DFT results

* Co2AlSi2 in P-3m1, In substituting for Si, 1 in 18: r2SCAN meta-GGA unit-cell parameter a 3.914 Å, unit-cell parameter c 4.622 Å, average distance from the impurity site to the 11 nearest atoms 2.661 Å, ΔV_atom/V_atom 1.912 %
* Ba5Co5O14 in P-3m1: r2SCAN meta-GGA unit-cell parameter a 5.645 Å, unit-cell parameter c 11.86 Å; vs measured: a = 5.645, c = 11.922 Å (X-ray and neutron diffraction)
* B2 WMo, Nb_W defect, 6.25% Nb: r2SCAN meta-GGA unit-cell parameter a 3.167 Å, average distance from the impurity site to the 8 nearest atoms 2.759 Å, ΔV_atom/V_atom 0.400 %
* HgHI in P1: HSE06+D3 unit-cell parameter a 4.344 Å, b 4.345 Å, unit-cell parameter c 11.26 Å, density 5.924 g/cm3, average nearest-neighbor distance ⟨dNN⟩ 2.117 Å, mean spacing of neighbouring layers 11.26 Å
* Hf4Se7Te in P3m1: r2SCAN+D3(BJ) unit-cell parameter a 3.774 Å, unit-cell parameter c 25.18 Å
* HfZrS2Se2, As_S defect (next to 2 Hf and 1 Zr) in a sheet, 1 in 12: r2SCAN meta-GGA unit-cell parameter a 3.726 Å, b 12.88 Å, thickness d from the bottommost to the topmost atom 3.255 Å, average distance from the impurity site to the 3 nearest atoms 2.633 Å, relative change in area per atom -0.507 %
* LaPd5P in P4/mmm, As substituting for P, 1 in 4: r2SCAN meta-GGA unit-cell parameter a 4.106 Å, unit-cell parameter c 7.190 Å, average distance from the impurity site to the 8 nearest atoms 2.540 Å, ΔV_atom/V_atom 1.032 %
* MoVTe4 in Cm: r2SCAN+D3(BJ) unit-cell parameter a 14.18 Å, b 3.492 Å, unit-cell parameter c 6.384 Å, density 7.400 g/cm3, average nearest-neighbor distance ⟨dNN⟩ 2.690 Å, β (conventional cell) 111.0 °